- matlockite-type PbFBr, bromine-site tellurium, on 1 of 8 sublattice sites: vdW-DF net spin moment of the cell 1 μB, largest spin moment on one atom 0.614 μB
- In3Ga2As5 (space group Imm2, orthorhombic): PET-OMAD-S+D3(BJ) (machine-learned potential) elastic Debye temperature 252.9 K
- Ru2GaAl (space group P4/mmm, tetragonal), (110) facet, t_film = 6.3 Å: PBEsol work function 4.78 eV
- ZrTiN2 (space group Pmmn, orthorhombic): PBE lattice constant a 3.131 Å, lattice constant b 4.454 Å, lattice constant c 6.264 Å, density 6.353 g/cm³, mean distance to the nearest neighbour 2.172 Å, shortest distance between two atoms 2.132 Å
- defect stannite zinc indium selenide, (101) facet, t_film = 5.1 Å: r2SCAN surface energy 0.38 J/m²
- CdPbSe2 (space group P4/mmm, tetragonal): optB88-vdW volume 27.6 Å³ per atom
- FeNiB2 (space group Pmn2_1, orthorhombic), (010) facet, t_film = 10.2 Å: PBEsol (remark: doubtful) mean distance to the nearest neighbour 1.940 Å, distance between the film's outermost nuclei 9.058 Å, shortest distance between two atoms 1.809 Å
- iron palladium (FePd) (space group R-3m, rhombohedral), (11-20) facet, t_film = 8.0 Å: PBEsol density of states within about 0.2 eV of the Fermi level 0.844 states/eV per atom, spin polarisation near the Fermi level -67.27 %
- MgZnO2 (space group P3m1), N substituting for O (next to 3 Mg and 1 Zn), 1 in 18: LDA calculated widest gap near the Fermi level 1.474 eV, calculated gap between filled and empty levels 0.000 eV; vs measured: MgZnO2 (alloy, P63mc): band gap 4.5 eV (film)
- Ni2PAs (space group C2/m, monoclinic), (010) facet, t_film = 5.2 Å: RPBE (remark: doubtful: it includes the strain energy of another functional's geometry) surface energy 1.07 J/m²
- ScInAl2O6 (space group Cm): PBEsol electron effective mass 0.38 electron masses
- niobium(IV) oxide (NbO2), two-dimensional (2D) nanosheet: PBE work function 7.01 eV
- ZnTe (space group F-43m), Se substituting for Te, 1 in 16: r2SCAN lattice constant a 6.083 Å, mean distance from the doped site to its 4 nearest neighbours 2.495 Å, change in volume per atom -1.487 %
- GeSn2N4 (space group P2_1/m, monoclinic), (010) facet, t_film = 8.3 Å: RPBE ionization energy 5.38 eV
- Sb4S5Se (space group P1, triclinic), antimony-site lead (site 2 of 4), on 1 of 12 sublattice sites: SevenNet-0+D3(BJ) (machine-learned potential) substitution energy -0.48 eV
- CoNiSi2 (space group Pmc2_1, orthorhombic): PBE lattice constant a 3.141 Å, lattice constant b 5.822 Å, lattice constant c 5.234 Å, density 6.031 g/cm³, mean distance to the nearest neighbour 2.278 Å, shortest distance between two atoms 2.262 Å
- Pb3Si2C (space group I-4m2, tetragonal), neutral lead vacancy (next to 4 Si), 30-atom cell, μ_i = μ_i(pure element): MACE-MPA-0 (machine-learned potential) formation energy 0.48 eV
- In2CrO6 (space group P-31m, trigonal): MACE-MPA-0 (machine-learned potential) volume 12.1 Å³ per atom
- α-quartz silicon(IV) oxide, neutral interstitial lithium, 27-atom host supercell, Si-rich regime: revPBE+D3(BJ) (remark: doubtful: it includes the strain energy of another functional's geometry) formation energy 1.33 eV
- GeBi2Te4 (space group R-3m), sheet, 2 layers: PBE+rVV10L ionization energy 4.88 eV
- NaSb (space group P2_1/c, monoclinic), (001) facet, t_film = 16.7 Å: HSE06@PBE electron affinity 2.61 eV
- Ta2NbIr (space group Fm-3m, cubic), iridium-site palladium, 12.5% Pd doping: r2SCAN lattice constant a 6.446 Å, mean distance from the doped site to its 8 nearest neighbours 2.815 Å, change in volume per atom 0.213 %
- B2NAs (space group C2/m, monoclinic), (010) facet, t_film = 5.3 Å: PBE+D3(BJ) ionization energy 5.09 eV
- CoNiBr4 (space group C2/m, monoclinic): rev-vdW-DF2 largest spin moment on one atom 2.370 μB
- α-quartz GeO2 (space group P3221), (0001) surface, 9.5 Å film: PBEsol ionization energy 8.25 eV
- YGaAlN3 (space group Cm, monoclinic), gallium-site germanium, on 1 of 6 sublattice sites: LDA calculated widest gap near the Fermi level 2.019 eV, calculated gap between filled and empty levels 0.000 eV
- PdNi3Ge2Si2 (space group Pm, monoclinic): PBE lattice constant a 5.408 Å, lattice constant b 3.437 Å, lattice constant c 5.908 Å, β of the conventional cell 90.30 °
- WCrSi4 (space group C2/m, monoclinic), (100) facet, t_film = 3.8 Å: PBE (remark: doubtful: it includes the strain energy of another functional's geometry) surface energy 2.33 J/m²
- SrCdF4 (space group P4/mmm): HSE06@PBE calculated band gap 6.14 eV
- scandium trichloride (ScCl3) (space group R-3, rhombohedral), two-dimensional (2D) nanosheet, layer count 4: r2SCAN+rVV10 electron effective mass 2.14 electron masses
- NaAu2 (space group Fd-3m, cubic), gold-site silver, on 1 of 16 sublattice sites: PET-MAD-S 1.6 (machine-learned potential) substitution energy 0.31 eV
- CdZnO2 (space group P3m1), neutral Cd vacancy (site 2 of 3), 36-atom cell: PBEsol mean outward shift of the defect site's first shell of neighbours 0.113 Å, largest shift of a host atom 0.180 Å